Benchmark for C7H9Cl4Hg2NO (P-1)

Volume. Calculations give 13.28 Å³/atom with r2SCAN+rVV10. Measurements give 13.79 Å³/atom (150 K, diffraction).